Calculated properties

Formula & Symmetry & measured & Theory & Result \\
\hline
potassium hexaboride & Pm-3m & a = 4.232 Å & r²SCANh & unit-cell parameter a 4.206 Å \\
dithulium trisulfide & Ia-3 & a = 12.449 Å (θ, Mn2O3 type) & B3LYP & unit-cell parameter a 12.649 Å \\
Ca$_{3}$O$_{9}$Si$_{2}$Zr & P2$_{1}$/c & - & BLYP & unit-cell parameter a 7.467 Å; lattice parameter b 10.430 Å; lattice parameter c 10.576 Å; unit-cell angle β 91.06 deg \\
hexagonal lanthanum oxysulphide & P-3m1 & a = 4.051, c = 6.943 Å (A-type rare earth oxide) & PBE0 & unit-cell parameter a 4.046 Å; lattice parameter c 6.945 Å \\
ThSi2-type BaGe2 & I41/amd & a = 4.769, c = 14.737 Å (diffraction) & optB86b-vdW & unit-cell parameter a 4.754 Å; lattice parameter c 14.763 Å \\
tetragonal Nd4InSbS9 & P43212, No. 96 & a = 10.072, c = 27.829 Å (293 K, diffraction) & PBE0 & unit-cell parameter a 10.200 Å; lattice parameter c 27.939 Å \\
cadmium tetraphosphide & P2$_{1}$/c & a = 5.27, b = 5.19, c = 7.66 Å (X-ray diffraction, on the paper's own axes) & vdW-DF3-opt2 & unit-cell parameter a 5.268 Å; lattice parameter b 5.157 Å; lattice parameter c 7.655 Å; unit-cell angle β 99.42 deg \\
Zr2SnC MAX phase & P63/mmc & a = 3.358, c = 14.57 Å (211 MAX phase) & r²SCAN+D4 & unit-cell parameter a 3.368 Å; lattice parameter c 14.632 Å \\
chalcopyrite silver gallium disulfide & - & a = 5.755, c = 10.28 Å (chalcopyrite, 298 K) & r²SCAN+D3 & unit-cell parameter a 5.731 Å; lattice parameter c 10.308 Å \\
LuRh$_{2}$ Laves phase & - & a = 7.355 Å (diffraction) & revPBE & unit-cell parameter a 7.516 Å \\
beta-lithium aluminide & Fd-3m & a = 6.37 Å (NaTl type, 300 K) & rev-vdW-DF2 & unit-cell parameter a 6.343 Å \\
cotunnite (PbCl2) & Pnma & a = 7.608, b = 4.525, c = 9.03 Å (on the paper's own axes) & r²SCAN-L & unit-cell parameter a 7.657 Å; lattice parameter b 4.555 Å; lattice parameter c 9.165 Å \\
caesium nitrate & P3$_{1}$ & a = 10.95, c = 7.716 Å (II (trigonal), 298 K) & B3LYP & unit-cell parameter a 11.214 Å; lattice parameter c 7.948 Å \\
rock-salt AgF & Fm-3m & a = 4.92 Å (cF8) & BLYP & unit-cell parameter a 5.105 Å \\
gurimite (barium orthovanadate) & - & a = 5.762, c = 21.29 Å (Sr3(PO4)2 type, single crystal, X-ray diffraction) & HSE06+D3 & unit-cell parameter a 5.720 Å; lattice parameter c 21.093 Å \\
NiSi$_{3}$Y & Cmmm & a = 3.93, b = 21.021, c = 3.96 Å (single crystal, single-crystal X-ray diffraction, on the paper's own axes) & HSE06 hybrid DFT & unit-cell parameter a 3.910 Å; lattice parameter b 20.917 Å; lattice parameter c 3.939 Å \\